zircon ScVO4 was studied in DD-RSH-CAM, where its computed band gap equals 5.57 eV. Experimentally, ScVO4 (I41/amd) has an optical gap of 3.49 eV (77 K, lowest band of the luminescence excitation spectrum). Within GGA-PBEsol, Ir3Pd3Ge2Si (space group P-6) is found to have a volume of 14.6 Å³/atom. ZnHfN2 (space group R-3m) was studied in SevenNet-l3i5 (machine-learned potential), where its elastic constant C11 equals 395.6 GPa, its elastic constant C12 equals 193.4 GPa, its elastic constant C13 equals 134.6 GPa, its elastic constant C33 equals 280.2 GPa and its elastic constant C44 equals 6.61 GPa. BeZn4Se3Te2 (space group Imm2) was studied in GGA-PBEsol, where its lowest optical phonon at the zone centre (negative if imaginary) equals 46.09 cm⁻¹. Within PET-OMAD-S (machine-learned potential), AgAlS2 (space group P3m1) ((10-10)-plane biaxial strain: +0.5%) is found to have a volume of 18.0 Å³/atom. Experimentally, unstrained AgAlS2 (P3m1) has a volume of 18.14 Å³/atom (diffraction). Within HSE, Mg2Bi2S4IBr (space group Cm) is found to have a shear modulus (Hill average) of 23.38 GPa, a Young's modulus (Hill average) of 57.36 GPa, a highest zone-centre vibration of the computed cell of 318.9 cm⁻¹, an energy of mixing from MgBiS2Br and MgBiS2I in the C2/m structure of -2.713 meV/atom, a Poisson's ratio (Hill average) of 0.227 and a longitudinal speed of sound in a polycrystal of 3.525 km/s. LiInO2 (space group R3m) was studied in RPA@r²SCAN, where its formation energy equals -1.87 eV/atom. K2CaCl4 (space group C2/m) was studied in GGA-PBEsol, where its lowest optical phonon at the zone centre (negative if imaginary) equals 69.60 cm⁻¹, its mean electronic relative permittivity equals 2.633 and its long-wavelength refractive index (mean over directions) equals 1.623. Within SevenNet-0 (machine-learned potential), YNi2Zn (space group P63/mmc) is found to have a shear modulus (Hill average) of 28.53 GPa, a Young's modulus (Hill average) of 78.15 GPa, an elastic constant C11 of 134.2 GPa, an elastic constant C12 of 91.72 GPa, an elastic constant C13 of 77.59 GPa and an elastic constant C33 of 136.7 GPa. Within optB86b-vdW, CuInSn (space group P2/m) (remark: doubtful: it includes the strain energy of another functional's geometry) is found to have a formation energy of 0.06 eV/atom. Ni4SeO3 (space group I-42m) was studied in PBEsol+DMFT, where its computed band gap equals 0.00 eV. Within LDA, alpha-SnS (under 4.5 GPa pressure) is found to have a computed band gap of 0.00 eV. Experiment gives SnS (orthorhombic, Pnma) at ambient pressure a band gap of 1.1 eV (approximate). Within GGA-PBEsol, Cs4Sn3PbSb4 (space group P3m1) (-2.4% (10-10) biaxial strain, out-of-plane dimension fixed) is found to have a computed smallest direct gap of 0.465 eV. Within r²SCAN, MgY2Cu (space group P4mm) (with the lattice vectors of MgY2Ag) (remark: doubtful: two programs disagree under PBEsol) is found to have a density of states within about 0.2 eV of the Fermi level of 0.467 states/eV per atom, a largest spin moment on one atom of 0.487 μB, a Drude plasma energy (mean over directions) of 3.326 eV, a Drude plasma energy (along c) of 2.346 eV, a resistivity times mean free path, ρλ (mean over directions) of 24.18 10⁻¹⁶ Ω m² and a resistivity times mean free path, ρλ (in the basal plane) of 19.54 10⁻¹⁶ Ω m². As3O4I (space group P4/mmm) was studied in optB88-vdW, where its density of states within about 0.2 eV of the Fermi level equals 0.056 states/eV per atom. Within GGA-PBEsol, Mg2SnPbS2Se2 (space group Cm) (uniaxially strained by -2% along [001]) is found to have a lowest optical phonon at the zone centre (negative if imaginary) of 54.75 cm⁻¹. MgCd2HgO4 (space group R3m) was studied in PET-OMat-S (machine-learned potential), where its shear modulus (Hill average) equals 20.66 GPa, its Young's modulus (Hill average) equals 57.55 GPa, its elastic constant C11 equals 115.7 GPa, its elastic constant C12 equals 67.03 GPa, its elastic constant C13 equals 70.85 GPa and its elastic constant C33 equals 170.1 GPa. Within vdW-DF3-opt1, B11 TiAu is found to have a formation energy of -0.47 eV/atom. fluorite-type NiSi2 ((110)-plane biaxial strain: -1.5%) was studied in HISS, where its density of states within about 0.2 eV of the Fermi level equals 0.216 states/eV per atom, its mean Fermi velocity equals 7.554 10⁵ m/s, its energy relative to the unstrained cell equals 3.148 meV/atom and its mean in-plane stress, positive in tension equals -3.638 GPa. Within GGA-PBEsol, TiTaCo2Si2 (space group Amm2) (remark: without LO-TO splitting) is found to have a highest zone-center phonon frequency of 431 cm-1. Within GGA-PBEsol, Mg2Cd (space group C2/c) is found to have a density of states within about 0.2 eV of the Fermi level of 0.313 states/eV per atom, a Drude plasma energy (mean over directions) of 6.668 eV and a resistivity times mean free path, ρλ (mean over directions) of 11.85 10⁻¹⁶ Ω m². SrZn2PtGe (space group I4mm) was studied in r²SCAN, where its formation energy equals -0.63 eV/atom. BaMgAu2 (space group R-3m) was studied in SOGGA (remark: without LO-TO splitting), where its highest zone-center phonon frequency equals 263 cm-1. Within HSE, Y2AgSi (space group Fm-3m) is found to have a volume of 22.5 Å³/atom. Ni3Ag2Bi (space group P-6m2) was studied in HSE, where its bulk modulus equals 107 GPa. Within WC, K2FeGeTe4 (space group I-42m) (-0.5% uniaxial strain along [001]) is found to have a net magnetic moment of 0.50 μB/atom. Within HSE12s+SOC, ordered Zr2In0.5Ga0.5 (space group C2/m) is found to have a density of states within about 0.2 eV of the Fermi level of 0.442 states/eV per atom. SrZnPtO4 (space group P2/m) was studied in r²SCAN+D3(BJ), where its static dielectric constant equals 10.7. Within HSE, PbMg4SeTe4 (space group I4/mmm) (at 4 GPa) is found to have a volume of 25.0 Å³/atom. Within PET-OMat-S (machine-learned potential), In4GaAs3Sb2 (space group R3m) (under 1.5 GPa pressure) (remark: without LO-TO splitting) is found to have a highest zone-center phonon frequency of 213 cm-1. CdBeZn2S4 (space group P3m1) was studied in LC-ωPBE, where its elastic constant C33 equals 184.4 GPa, its elastic constant C44 equals 28.75 GPa, its Poisson's ratio (Hill average) equals 0.320, its longitudinal speed of sound in a polycrystal equals 5.601 km/s, its transverse speed of sound in a polycrystal equals 2.881 km/s and its elastic Debye temperature equals 359.4 K. Within r²SCAN, AuGeTe4 (space group C2/m) is found to have a lowest optical phonon at the zone centre (negative if imaginary) of -52.42 cm⁻¹.